## BP (Fm-3m)
MACE-MPA-0 (machine-learned potential) results
average volume per atom: 10.3 Å3/atom
measured: BP (F-43m): volume = 11.77 Å³/atom (diffraction)

## w-BN (P63mc), at 2 GPa
LDA results
average volume per atom: 5.8 Å3/atom
measured: BN (F-43m) at ambient pressure: volume = 5.91 Å³/atom (diffraction)

## TiSiO4 (I-4)
SevenNet-0 (machine-learned potential) results
average volume per atom: 20.9 Å3/atom

## tetragonal Al2PAs (P-4m2)
PBE results
average volume per atom: 22.2 Å3/atom

## RuNbCN (P-6m2)
PBEsol results
average volume per atom: 11.8 Å3/atom

## orthorhombic In2Al3P5 (Imm2), -1% biaxial strain in the (100) plane
PET-OMAD-S+D3(BJ) (machine-learned potential) results
average volume per atom: 21.4 Å3/atom

## α-quartz silicon(IV) oxide
r2SCAN results
average volume per atom: 12.6 Å3/atom
measured: volume = 12.55 Å³/atom (diffraction)

## rocksalt hafnium(IV) carbide (Fm-3m)
RPBE results
average volume per atom: 12.8 Å3/atom

## A15 Mo3Ga
LDA results
average volume per atom: 14.5 Å3/atom
measured: volume = 15.06 Å³/atom (40 K, diffraction)

## tetragonal Sr2ZrRuO6 (P4/mbm), +1% uniaxial strain along [110]
optB88-vdW results
average volume per atom: 13.2 Å3/atom

## hexagonal WMo3Se8 (P-6m2), -0.5% uniaxial strain along [1-100]
PBE+D3(BJ) results
average volume per atom: 19.7 Å3/atom

## trigonal AgSbSe2 (silver antimony diselenide) (P3m1), at 6 GPa
LDA results
average volume per atom: 25.3 Å3/atom

## hexagonal Ru3Rh (P-6m2)
PBEsol results
average volume per atom: 13.4 Å3/atom

## tetragonal SeI2 (selenium(II) iodide) (P42/mnm)
r2SCAN+D3(BJ) results
average volume per atom: 42.0 Å3/atom

## tetragonal CaSrPb2O6 (P4/mmm)
PBEsol results
average volume per atom: 14.9 Å3/atom

## MgSiP2 (Pna21)
MACE-MPA-0 (machine-learned potential) results
average volume per atom: 21.2 Å3/atom
measured: MgSiP2 (I-42d): volume = 20.65 Å³/atom (diffraction)

## orthorhombic TaCuAl (Amm2)
PET-OMAD-S (machine-learned potential) results
average volume per atom: 14.2 Å3/atom

## MgFeO2 (R-3m), +0.8% biaxial strain in the (0001) plane
PBEsol results
average volume per atom: 9.6 Å3/atom

## CsAgF3 perovskite (I4/mcm)
LDA results
average volume per atom: 16.2 Å3/atom
measured: volume = 17.94 Å³/atom (diffraction)

## CdMg (P-6m2)
PET-OMat-S (machine-learned potential) results
average volume per atom: 22.0 Å3/atom
measured: CdMg (Pmma): volume = 21.31 Å³/atom (diffraction)

## Hf2Nb3N5 (R-3m)
PBE results
average volume per atom: 11.2 Å3/atom

## orthorhombic TaVN2 (Pmm2)
PET-MAD-S 1.6 (machine-learned potential) results
average volume per atom: 9.8 Å3/atom

## trigonal NbMoSe3Te (P3m1)
vdW-DF-cx results
average volume per atom: 22.2 Å3/atom

## monoclinic AuAg9InSn (Pm)
PBEsol results
average volume per atom: 17.5 Å3/atom